Calculated properties

| Formula | Symmetry | Case | measured | Theory | Remark | Result |
|---|---|---|---|---|---|---|
| Cs2Au2I3Cl3 | Fmm2 | +2.4% uniaxial strain along [001] | - | PBE | - | strain energy per atom 1.011 meV atom⁻¹; axial stress under uniaxial loading (tensile positive) 0.345 GPa |
| TaPt3 | Pm-3m | - | TaPt3 (Pmmn): volume = 15.39 Å³/atom (diffraction) | LDA | - | average volume per atom 15 Å^3/atom |
| wurtzite MgO | P63mc | - | MgO (Fm-3m): band gap = 8.0 eV (probably optical gap) | GW (G₀W₀@LDA) | - | calculated band gap Eg 6.0 eV |
| HfNb4N5 | Immm | at 4 GPa | - | PBE | - | near-Fermi-level density of states (DOS, window half-width ≈ 0.2 eV) 0.355 states/eV per atom |
| CdMgTe2 | P3m1 | - | - | r2SCAN | without LO-TO splitting | highest Γ-point phonon frequency 247 cm⁻¹ |
| BaSrZr2O6 | Cmcm | - | - | r2SCAN | - | electron effective mass 0.60 m₀ |
| Sr2TiZrO6 | P4mm | - | - | PBE | - | calculated band gap Eg 2.7 eV |
| MnCo3PbGe3 | R3 | - | - | MACE-MPA-0 (machine-learned potential) | without LO-TO splitting | highest Γ-point phonon frequency 250 cm⁻¹ |
| PbCdS2 | R-3m | on the lattice of PbCdSe2 | - | LDA | - | hole conductivity effective mass (directional harmonic mean) 0.545 m₀ |
| TiAl | P-6m2 | - | - | SevenNet-0 (machine-learned potential) | - | average volume per atom 17 Å^3/atom |
| ordered WS1.5Se0.5 | - | free-standing 2D crystal, +1% uniaxial strain along a shortest lattice vector | - | HSE06 | doubtful | electron affinity 3.5 eV |
| NiMoSi | P-62m | at 3 GPa | - | PBEsol | - | a 7.042 Å; length of lattice vector c 2.650 Å; density ρ 7.998 g cm⁻³; mean nearest-neighbor separation 2.516 Å; average Ni-site bond length (11 nearest neighbors) 2.647 Å |
| AlB5N6 | P-62m | at 1 GPa | - | LDA | - | calculated minimum direct band gap 3.677 eV |
| Sc4YInN6 | C2/m | - | - | PBEsol | - | average Y-site bond length (6 nearest neighbors) 2.335 Å |
| Ge3Si | P-4m2 | +2% uniaxial strain along [001], other dimensions held | - | GFN1-xTB (tight binding) | without LO-TO splitting | highest Γ-point phonon frequency 306 cm⁻¹ |
| FeCo3 | C2/m | - | - | PBEsol | - | near-Fermi-level density of states (DOS, window half-width ≈ 0.2 eV) 0.942 states/eV per atom; mean Fermi velocity ⟨vF⟩ 3.078 10⁵ m/s; spin polarisation of the electronic states near the Fermi level -66.80 %; largest atomic spin magnetic moment 2.590 μB |
| BAl5N5P | P3m1 | - | - | PET-OMAD-S (machine-learned potential) | - | average volume per atom 11 Å^3/atom |
| Sc2CO | R-3m | +0.8% biaxial strain in the (0001) plane | - | r2SCAN | - | lattice strain perpendicular to the (0001) planes -0.357 % |
| NaInSe2 | R-3m | -1.2% uniaxial strain along [1-100] | - | HSE06@PBE | - | calculated band gap Eg 1.7 eV |
| FeB | Pnma | - | formation enthalpy = -71.2 kJ/mol (powder, 298 K) | PET-OMat-S (machine-learned potential) | - | ΔEf -0.4 eV atom⁻¹ |
| Ca2FeSbO6 | P21/m | +4.5% biaxial strain in the (100) plane | - | MACE-MPA-0 (machine-learned potential) | not the ground state | strain energy per atom 37.83 meV atom⁻¹; mean in-plane stress σ∥ (positive = tensile) 10.38 GPa |
| InAlO3 | Pm-3m | on the lattice of YAlO3 | - | PBE | - | mean nearest-neighbor separation 2.010 Å; average In-site bond length (12 nearest neighbors) 2.626 Å |
| Ge8SSe7 | Cm | +2.4% biaxial strain in the (001) plane, other dimensions held | - | LDA | - | electron effective mass 0.26 m₀ |
| InGa2P3 | Imm2 | at 4 GPa | - | PBEsol | - | static dielectric constant κ 13 |